Computed values

PBEsol run on C7 Si4 Ti3 [R3m, #160], under biaxial strain of +2% in the (10-10) plane (remark: doubtful) finished: ε_s = 20
PBEsol run on CsIrTe2 [R-3m], +2.25% uniaxial strain along [0001] (remark: doubtful) finished: ε_s = 16
PBEsol run on Cd3 In2 S8 Zn2 [F222, #22] (remark: doubtful) finished: ε_s = 10
PBEsol run on 3R-CuAlO2, under biaxial strain of +1% in the (10-10) plane finished: ε_s = 10 [measured: unstrained CuAlO2 (R-3m): static permittivity 9.3 (single crystal, in the basal plane, infrared reflectance and fringe fit)]
PBEsol run on Be4 O1 Se3 [P-43m, #215], cell parameters taken from Be4S3O finished: ε_s = 9
r2SCAN run on In1 Nb1 O4 [Pnc2, #30], (001) biaxial strain, ε_∥ = +2.4%, ε_⊥ = 0 finished: ε_s = 21
r2SCAN+D3(BJ)-ATM run on La2 O3 [Pnma, #62] finished: ε_s = 37 [measured: La2 O3 (P-3m1): static permittivity 30 (approximate value)]
PBEsol run on scrutinyite-type SnO2, under +1.8% shear between [010] and [100] (remark: doubtful) finished: ε_s = 13 [measured: unstrained SnO2 (cassiterite, P42/mnm): static permittivity 14 (natural mineral, dielectric-liquid separation method)]